monoclinic YSc2In2N5 (space group C2/m, No. 12) was studied in HSE06 hybrid DFT, where its computed bandgap energy equals 2.52 eV.

Within DFT (PBEsol), the (100) tetragonal Rb2AgAuH6 surface (space group I4/mmm, No. 139) (11.7 Å thin film) is found to have a computed bandgap energy of 1.99 eV.

Within rev-vdW-DF2, the (001) tetragonal TaNb2 surface (space group I4/mmm, No. 139) (4.9 Å thin film) is found to have a computed bandgap energy of 0.00 eV.

Within r2SCAN meta-GGA, the (100) monoclinic TaNi5 surface (space group C2/m, No. 12) (11.4 Å thin film) is found to have a computed bandgap energy of 0.00 eV.

the (100) monoclinic Rb2HOCl surface (space group P2_1/m, No. 11) (12.5 Å thin film) was studied in HSE06 hybrid DFT, where its computed bandgap energy equals 4.51 eV.

the (11-20) rhombohedral TaTiSi2 surface (space group R-3m, No. 166) (3.6 Å thin film) was studied in BLYP, where its computed bandgap energy equals 0.00 eV.

Within mTASK, the (11-20) surface of Al5PAsSb3 (space group R3m) (4.2 Å film) is found to have a computed bandgap energy of 2.76 eV.

Within HSE06 hybrid DFT, the (010) orthorhombic In2Al surface (space group Fddd, No. 70) (7.2 Å thin film) is found to have a computed bandgap energy of 0.00 eV.

Within r²SCAN+D3(BJ)-ATM, monoclinic Sn2O3 (space group C2/m, No. 12) is found to have a computed bandgap energy of 1.60 eV.

orthorhombic CdHg2SSe2 (space group Cmc2_1, No. 36) was studied in HISS, where its computed bandgap energy equals 0.97 eV.

Within HSE06 hybrid DFT, tetragonal BaCa3Mg4Bi8 (space group I4mm, No. 107) is found to have a computed bandgap energy of 0.00 eV.

monoclinic Ca4Zn2N2BiSb (space group Pm, No. 6) was studied in HSE06 hybrid DFT, where its computed bandgap energy equals 0.67 eV.

Within DFT (PBEsol), the (11-20) rhombohedral CoPtGe4 surface (space group R-3m, No. 166) (8.1 Å thin film) is found to have a computed bandgap energy of 0.00 eV.

the (11-20) trigonal YCuSe2 surface (space group P3m1, No. 156) (4.0 Å thin film) was studied in N12-SX, where its computed bandgap energy equals 2.87 eV.

Within HSE06 hybrid DFT, the (010) surface of In3Al2P5 (space group C2/m) (3.7 Å film) is found to have a computed bandgap energy of 0.72 eV. Experimentally, In3Al2P5 (alloy, P63mc) has a band gap of 2.23 eV (nanostructure, 300 K, photoluminescence).

Within r2SCAN meta-GGA, the (11-20) rhombohedral Cr2GaN surface (space group R3m, No. 160) (4.2 Å thin film) (remark: doubtful) is found to have a computed bandgap energy of 0.00 eV.

the (100) tetragonal WCo2Pt surface (space group I-4m2, No. 119) (5.5 Å thin film) was studied in HSE06 hybrid DFT, where its computed bandgap energy equals 0.00 eV.

Within vdW-DF3-opt2, the (100) tetragonal GaSb surface (space group I-4m2, No. 119) (10.9 Å thin film) is found to have a computed bandgap energy of 0.00 eV. In the lab, bulk GaSb (cubic, F-43m) shows a band gap of 0.7 eV (300 K).

orthorhombic MgZn3Se2S2 (space group Cmm2, No. 35) was studied in HSE06 hybrid DFT, where its computed bandgap energy equals 2.90 eV.

A (100) thin film of CuFeSb (≈8 Å thick, Cu → Au substitution at the outermost Cu sites) was studied in HSE06 hybrid DFT, where its computed bandgap energy equals 0.00 eV.

Within DFT (PBEsol), cubic Cu3S2Cl2 (space group I2_13, No. 199) is found to have a computed bandgap energy of 0.00 eV.

the (001) monoclinic ordered In0.5Al0.5Se surface (space group C2/c, No. 15) (9.8 Å thin film) was studied in HSE06 hybrid DFT, where its computed bandgap energy equals 1.92 eV.

Within r2SCAN meta-GGA, the (010) triclinic Au3Ge2 surface (space group P-1, No. 2) (10.5 Å thin film) is found to have a computed bandgap energy of 0.00 eV.

the (010) monoclinic Ba4Sr2Ca3 surface (space group C2/m, No. 12) (7.0 Å thin film) was studied in r2SCAN meta-GGA, where its computed bandgap energy equals 0.00 eV.